Computed values

Task: estimate the MACE-MPA-0 (machine-learned potential) result for rhombohedral Cs3MoO3H3 (#146) (+2% axial strain in the [1-100] direction).
Answer: volume per atom 22 A^3/atom

Task: estimate the r²SCAN result for In2Se (Fmm2) (at 3 GPa) (remark: doubtful: it relaxed to a cell whose proportions differ from the given one's by over 8%).
Answer: volume per atom 25 A^3/atom

Task: estimate the rVV10 result for triclinic C10H14N4O3 (#2).
Answer: volume per atom 9 A^3/atom
Measurements on C10H14N4O3 (P-1) find a volume of 9.83 Å³/atom (298 K, diffraction).

Q: What does EAM (force field) give for Co5Al (P-62m) (+2% biaxial strain in the (0001) plane)?
A: The volume per atom is 11 A^3/atom.

Q: What does rev-vdW-DF2 give for rhombohedral CuAg2PCl6 (#146)?
A: The volume per atom is 31 A^3/atom.

Q: What does MACE-MPA-0 (machine-learned potential) give for TiCrAs (P-62m)?
A: The volume per atom is 14 A^3/atom.

Task: estimate the HSE06 result for monoclinic AlAu3O6 (#12) (+0.5% axial strain in the [010] direction) (remark: doubtful: two programs disagree under PBEsol).
Answer: volume per atom 12 A^3/atom

Q: What does PET-MAD-S 1.6 (machine-learned potential) give for RuGe2 (I4/mcm)?
A: The volume per atom is 15 A^3/atom.

Task: estimate the SCAN+rVV10 result for orthorhombic AgScInAl (#47).
Answer: volume per atom 19 A^3/atom

Q: What does EAM (force field) give for tetragonal Ti6MoFe (#139) (+2.25% axial strain in the [001] direction)?
A: The volume per atom is 16 A^3/atom.

Task: estimate the r²SCAN+D3(BJ) result for As2Sb2S3Te3 (P2/m).
Answer: volume per atom 26 A^3/atom

Task: estimate the r²SCAN result for rhombohedral FeCu2Al4 (#166) (R-3m ordering, 100% unlike pairs).
Answer: volume per atom 14 A^3/atom

Task: estimate the r²SCAN result for rhombohedral CaPbC2O6 (#148).
Answer: volume per atom 13 A^3/atom

Q: What does r²SCAN give for CoFeBi2O8 (Cmmm) (+1.5% biaxial strain in the (100) plane)?
A: The volume per atom is 12 A^3/atom.

Q: What does LDA give for tetragonal Fe7Al (#139) ((001) in-plane biaxial strain of +1.2%)?
A: The volume per atom is 11 A^3/atom.

Task: estimate the AM05 result for Cu2In (I4/mmm).
Answer: volume per atom 14 A^3/atom

Task: estimate the SevenNet-0 (machine-learned potential) result for hexagonal CrSn2 (#180).
Answer: volume per atom 22 A^3/atom
As measured, CrSn2 (Fddd) has a volume of 19.68 Å³/atom (diffraction).

Task: estimate the PBEsol result for rhombohedral NbVRu3Pb2 (#160).
Answer: volume per atom 17 A^3/atom

Task: estimate the rigid-ion Morse (force field) result for trigonal Mg2TiO4 (#164).
Answer: volume per atom 12 A^3/atom

Task: estimate the MACE-MPA-0 (machine-learned potential) result for CsCaI3 (Cmcm).
Answer: volume per atom 46 A^3/atom

Q: What does MACE-MPA-0 (machine-learned potential) give for monoclinic Sr2SnRuO6 (#12)?
A: The volume per atom is 13 A^3/atom.

Task: estimate the PET-MAD-S 1.6 (machine-learned potential) result for tetragonal CuTlSeS (#81).
Answer: volume per atom 24 A^3/atom

Q: What does HSE06 give for tetragonal Fe2NiAlC (#123) (remark: doubtful)?
A: The volume per atom is 11 A^3/atom.

Task: estimate the PET-MAD-S 1.6 (machine-learned potential) result for Ba4W2SO7 (C2/m).
Answer: volume per atom 17 A^3/atom

Task: estimate the r²SCAN result for tetragonal Mg2GdAu (#139).
Answer: volume per atom 21 A^3/atom

Task: estimate the HSE06 result for monoclinic C4H7I2NTe2 (#9) (+2.4% axial strain in the [001] direction).
Answer: volume per atom 19 A^3/atom

Task: estimate the BEEF-vdW result for Nb3SnO6 (P6322).
Answer: volume per atom 15 A^3/atom

Task: estimate the r²SCAN result for AuCuBr6 (R-3) (-2% biaxial strain in the (0001) plane).
Answer: volume per atom 26 A^3/atom

Task: estimate the MS-B86bl result for tetragonal TiNb2Cu (#99).
Answer: volume per atom 16 A^3/atom

Q: What does PET-OMat-S (machine-learned potential) give for tetragonal HfMo4N4 (#87)?
A: The volume per atom is 11 A^3/atom.

Q: What does LDA give for orthorhombic CH4N2O (#18) (at 1 GPa)?
A: The volume per atom is 7 A^3/atom.

Task: estimate the rev-vdW-DF2 result for SrGe2I6 (C2/m) (-2% biaxial strain in the (001) plane).
Answer: volume per atom 38 A^3/atom